Computed values

Task: estimate the r²SCAN result for tetragonal zinc lutetium aluminum selenide ZnLuAlSe₄ [I4̄] (under 1 GPa pressure).
Answer: strong optical absorption onset E_onset at 10 μm⁻¹ 3.260 eV, R at 589 nm 24.47 %, index of refraction n for 589 nm light 2.958, imaginary part of the refractive index at 589 nm 0.000, index of refraction n for 193 nm light 1.989 and imaginary part of the refractive index at 193 nm 2.178

Q: What does rVV10 give for C6Cl4O2 [P21/c] (+3% biaxial strain in the (001) plane)?
A: The calculated direct gap Eg,dir is 1.371 eV.

Task: estimate the HSE result for monoclinic sodium gold telluride NaAuTe₂ [C2/m].
Answer: calculated Eg 0.0 eV

Q: What does LDA give for tetragonal lanthanum manganese germanide LaMnGe [P4/nmm] (-1% axial strain in the [001] direction)?
A: The strain energy per atom is 0.374 meV atom⁻¹ and the applied uniaxial stress (σ > 0 for tension) is -0.483 GPa.

Q: What does r²SCAN give for orthorhombic ordered Ta₀.₅Nb₀.₅ [Pmm2]?
A: The near-Fermi-level density of states (DOS, window half-width ≈ 0.2 eV) is 1.383 states/eV per atom, the G_Hill is 46.02 GPa, the VRH Young's modulus is 127.6 GPa, the Poisson's ratio (Hill) is 0.387, the polycrystalline longitudinal elastic wave velocity vl is 4.445 km s⁻¹ and the transverse acoustic velocity vT in polycrystalline form is 1.910 km s⁻¹.

Task: estimate the r²SCAN result for orthorhombic cadmium nickel oxide CdNiO₂ [Pmmm] (with the lattice vectors of MgNiO₂).
Answer: net magnetic moment μ 0.0 Bohr magnetons per atom

Task: estimate the r²SCAN result for rhombohedral Ti₃NbC₂N₂ [R3̄m] (under 6 GPa pressure).
Answer: ΔV/V0 -1.986 %

Task: estimate the PET-OMat-S (machine-learned potential) result for tetragonal yttrium nickel oxide Y₂NiO₄ [I4/mmm].
Answer: mean atomic volume 12 Å^3/atom

Q: What does HSE give for trigonal cesium mercury indium fluoride CsHgInF₆ [P312]?
A: The density is 4.740 g/cm^3, the mean distance to the closest neighbouring atom is 2.224 Å, the a-axis length is 6.015 Å, the c-axis lattice parameter is 6.286 Å and the ⟨d⟩ from the In site to its 6 NNs is 2.093 Å.

Task: estimate the HSE result for monoclinic Si₃TeO₈ [C2].
Answer: calculated Eg 5.2 eV

Task: estimate the GLLB-SC result for cubic double perovskite Ba₂YNbO₆ (+0.5% axial strain in the [111] direction).
Answer: calculated Eg 5.7 eV
In experiments on unstrained Ba2YNbO6 (Fm-3m), the band gap is 3.8 eV (powder, diffuse reflectance).

Task: estimate the r²SCAN result for SrCaMgAl7 [P-4m2] (at 4 GPa).
Answer: mean atomic volume 21 Å^3/atom

Q: What does PET-OMat-S+D3(BJ) (machine-learned potential) give for monoclinic C₁₂H₈AuN₅O₃ [C2] (under biaxial strain of +1.5% in the (001) plane, other dimensions fixed)?
A: The strain energy per atom is 0.731 meV atom⁻¹ and the average in-plane normal stress (+ tensile, − compressive) is 0.642 GPa.

Q: What does r²SCAN give for orthorhombic SnBrCl [Cmmm] (remark: without LO-TO splitting)?
A: The highest phonon wavenumber at q = 0 (without LO–TO splitting) is 210 cm-1.

Q: What does LDA give for monoclinic lead cadmium selenide PbCd₂Se₃ [P2₁/m] (remark: doubtful: the gap is so narrow that the bands may be inverted)?
A: The electron band mass is 0.16 m₀.

Task: estimate the WC result for tetragonal tungsten nickel silicide WNi₂Si₂ [I4/mmm].
Answer: mean atomic volume 12 Å^3/atom

Task: estimate the r²SCAN result for tetragonal WV₂CN₂ [I4/mmm].
Answer: near-Fermi-level density of states (DOS, window half-width ≈ 0.4 eV) 0.768 states/eV per atom

Task: estimate the PET-OMat-S (machine-learned potential) result for monoclinic ordered TiSe₀.₇₅S₀.₂₅ [C2].
Answer: B0 111 GPa

Q: What does GGA-PBEsol give for MgTaCo4Ga2 [P4/mmm] (+2.25% uniaxial strain along [110])?
A: The mean atomic volume is 12 Å^3/atom.

Task: estimate the PET-OMat-S (machine-learned potential) result for trigonal titanium cobalt silicide TiCo₂Si₆ [P3̄m1].
Answer: B0 140 GPa

Q: What does PET-MAD-S 1.6 (machine-learned potential) give for trigonal Hf₃NbC₂Si₂ [P3m1]?
A: The mean atomic volume is 15 Å^3/atom.

Q: What does PET-OMat-S (machine-learned potential) give for tetragonal Co₅NiCu intermetallic [I4mm]?
A: The min. optical phonon freq. at Γ (imag. as negative) is 91.53 cm-1.

Task: estimate the r²SCAN result for cubic Nb₂MoNi intermetallic [Fm3̄m] (with the lattice vectors of Nb₂MoRu).
Answer: degree of spin polarisation around EF -11.12 % and largest on-site spin moment 0.580 Bohr magnetons

Q: What does PET-OMat-S (machine-learned potential) give for rhombohedral LaPdCuZn intermetallic [R3m]?
A: The min. optical phonon freq. at Γ (imag. as negative) is 85.47 cm-1.